Relaxed structures from a DFT study of Ag on Al's site in AlP (F-43m)

They can include metastable forms and reference structures, such as a clean host or a free molecule. Learned potentials proposed many of the starting structures, and made any amorphous part.

A periodic cell (AgAl26P27, charge +2), relaxed in DD-RSH-CAM:
54
Lattice="-8.2175 0 8.2175 0 8.2175 8.2175 -8.2175 8.2175 0" pbc="T T T"
Al -5.449 5.491 0.053
Al -5.487 2.767 2.732
Al -2.723 5.423 2.721
Al -2.766 0.112 2.764
Al -8.166 5.487 2.775
Al -5.393 8.15 2.826
Al -8.224 10.94 2.763
P -4.106 4.099 4.109
P -9.577 9.596 4.147
P -6.831 6.837 4.155
Al -5.454 0.11 5.445
Al -0.056 5.498 5.449
Al -2.808 8.164 5.408
Al -2.733 2.763 5.489
Al -5.494 5.42 5.495
Al -10.939 5.497 5.498
Al -8.207 8.211 5.502
Al -5.491 10.954 5.494
P -4.153 6.84 6.827
P -6.871 4.056 6.863
P -9.572 6.846 6.862
P -12.294 9.591 6.859
P -6.855 9.599 6.857
P -9.579 12.348 6.853
Ag -8.212 0.156 8.226
Al -8.217 5.454 8.218
Al -2.764 5.499 8.155
Al -10.934 8.21 8.227
Al -5.498 8.211 8.21
Al -13.678 10.939 8.204
Al -2.753 10.934 8.218
Al -8.216 10.969 8.218
P -9.568 4.056 9.569
P -12.284 6.838 9.602
P -6.863 6.848 9.57
P -9.578 9.598 9.578
P -4.145 9.6 9.575
P -12.322 12.34 9.608
P -6.855 12.35 9.58
P -14.913 9.552 9.747
P -9.658 15.023 9.671
Al -5.5 5.502 10.938
Al -8.226 8.211 10.935
Al -10.941 10.953 10.944
P -9.607 6.84 12.281
P -12.324 9.628 12.33
P -6.862 9.6 12.289
P -15.047 12.34 12.334
P -9.61 12.341 12.319
P -12.324 15.053 12.324
Al -8.226 10.941 13.672
P -9.717 9.553 14.922
P -12.329 12.335 15.048
P -14.987 15.027 14.989

A periodic cell (AgAl26P27, charge +2), relaxed in DD-RSH-CAM:
54
Lattice="-8.2175 0 8.2175 0 8.2175 8.2175 -8.2175 8.2175 0" pbc="T T T"
Al -2.751 2.753 0.043
Al -5.445 5.459 0.056
Al -5.479 2.748 2.74
Al -2.744 5.465 2.743
Al -2.753 0.095 2.752
Al -0.037 2.76 2.76
Al -8.164 5.457 2.774
Al -5.437 8.188 2.781
P -4.11 4.103 4.108
P -6.84 6.852 4.124
P -9.575 9.592 4.132
Al -0.057 5.461 5.446
Al -2.77 8.188 5.446
Al -5.465 0.093 5.461
Al -2.741 2.746 5.477
Al -8.184 2.757 5.46
Al -10.935 5.491 5.5
Al -5.476 5.464 5.474
Al -8.208 8.21 5.493
Al -5.48 10.942 5.485
P -6.851 4.115 6.847
P -4.128 6.852 6.838
P -6.848 9.592 6.848
P -9.579 6.854 6.857
P -12.305 9.591 6.859
P -9.583 12.316 6.851
Ag -8.212 0.022 8.223
Al -5.461 2.758 8.175
Al -8.217 5.477 8.217
Al -2.77 5.462 8.156
Al -10.943 8.211 8.226
Al -5.493 8.211 8.209
Al -8.217 10.944 8.218
P -9.584 4.116 9.587
P -12.311 6.852 9.595
P -6.857 6.854 9.578
P -9.587 9.591 9.585
P -4.134 9.595 9.575
P -12.329 12.325 9.608
P -6.853 12.319 9.581
P -14.949 9.663 9.707
P -9.687 14.954 9.688
Al -5.499 5.494 10.938
Al -8.226 8.212 10.942
Al -10.949 10.941 10.955
P -9.595 6.852 12.308
P -12.322 9.601 12.332
P -6.862 9.595 12.303
P -15.046 12.326 12.326
P -9.606 12.326 12.329
P -12.324 15.047 12.326
P -9.691 9.657 14.957
P -12.318 12.322 15.049
P -14.967 14.955 14.964
